Ti-Sn compound Ti3Sn (Pm-3m, No. 221), uniaxial strain ∥ [001]: +1.5%; DFT (PBE); lowest zone-center optical phonon frequency (negative if imaginary) 148.5 1/cm
Mg4NAsCl2 (I-4m2, No. 119); PET-OMAD-S (machine-learned potential) (remark: without LO-TO splitting); maximum zone-center phonon frequency (no LO-TO splitting) 630 1/cm
Li8SiO6 (P63cm); DFT (PBEsol); average volume per atom 8.9 Å³/atom; vs experiment: volume 9.03 Å³/atom (diffraction)
Rh-Co compound RhCo2 (C2/m, No. 12); PET-OMat-S (machine-learned potential); average volume per atom 12.1 Å³/atom